DFT results

## zinc blende indium(III) antimonide
PBEsol results
remark: without LO-TO splitting
ω_max(Γ): 173 1/cm
lab value: highest zone-centre phonon = 184.8 cm⁻¹

## rock salt hafnium monocarbide, biaxial ε∥ = +1%, (001) plane
r2SCAN results
phonon-limited basal-plane resistivity at 300 K: 14.55 μΩ cm
phonon-limited electrical resistivity ρc at 300 K: 13.52 μΩ cm
electron-phonon coupling strength λ: 0.199
mean free path le of conduction electrons at 300 K: 22.80 nm
lab value: unstrained HfC (cubic, Fm-3m): resistivity = 40 μΩ cm (293 K); unstrained HfC (rock salt, Fm-3m): resistivity = 45 μΩ cm

## SrGaGeH (P3m1)
PBEsol results
length of lattice vector a: 4.200 Å
c lattice constant: 4.866 Å
ρ_calc: 5.160 g cm⁻³

## ordered Sn0.25Si0.75 (P3m1), biaxial ε∥ = -2%, (0001) plane
PBE results
cell volume per atom: 23.2 Å^3/atom

## Sn4Sb3As (Pm-3m)
SCAN results
remark: doubtful: it includes the strain energy of another functional's geometry
SnAs–SnSb mixing energy (Fm-3m endmembers as reference): 29.36 meV atom⁻¹

## α-cristobalite silicon dioxide (P41212), 6 GPa
PBEsol results
length of lattice vector a: 4.681 Å
c lattice constant: 6.301 Å
ρ_calc: 2.890 g cm⁻³
avg. NN distance rNN: 1.618 Å
minimum first-shell distance around O: 1.618 Å
distance from O to its farthest first-shell neighbor: 1.623 Å
lab value: SiO2 (cristobalite, tetragonal, P41212) at ambient pressure: density = 2.3 g/cm³; SiO2 (α-cristobalite, P41212) at ambient pressure: a = 4.971, c = 6.928 Å

## WTaCuAl5 (P4/mmm)
EAM (force field) results
cell volume per atom: 16.1 Å^3/atom

## zinc blende gallium antimonide (F-43m)
PBEsol results
length of lattice vector a: 6.113 Å
ρ_calc: 5.568 g cm⁻³
avg. NN distance rNN: 2.647 Å
average nearest-neighbor distance around Ga (CN = 4): 2.647 Å
lab value: a = 6.1 Å (zincblende, 298 K), density = 5.6 g/cm³ (zincblende, 300 K)

## monoclinic zirconium dioxide (P21/c), 12 GPa
PBEsol results
GH: 99.12 GPa
E_VRH: 253.3 GPa
Poisson's ratio from the Hill-averaged bulk and shear moduli: 0.278
isotropic aggregate VP: 7.125 km s⁻¹
polycrystalline transverse sound velocity: 3.953 km s⁻¹
lab value: ZrO2 (baddeleyite, P21/c) at ambient pressure: shear modulus = 97 GPa; ZrO2 (monoclinic, P21/c) at ambient pressure: Young's modulus = 240 GPa (ceramic), Poisson's ratio = 0.3 (ceramic); ZrO2 (phase not stated) at ambient pressure: longitudinal speed of sound = 7020 m/s (ceramic, sample density 5.70 g/cm3), transverse speed of sound = 3660 m/s (ceramic, sample density 5.70 g/cm3)

## AlBN2 (R3m), biaxial ε∥ = -1%, (11-20) plane
GW (G0W0 from PBE) results
calculated direct band gap: 5.509 eV

## MoCu2Al (F-43m), on the lattice of NiCu2Al
PBE results
calculated band gap Eg: 0.00 eV

## HfCo2Si2 (I4/mmm)
PET-OMAD-S (machine-learned potential) results
remark: without LO-TO splitting
ω_max(Γ): 528 1/cm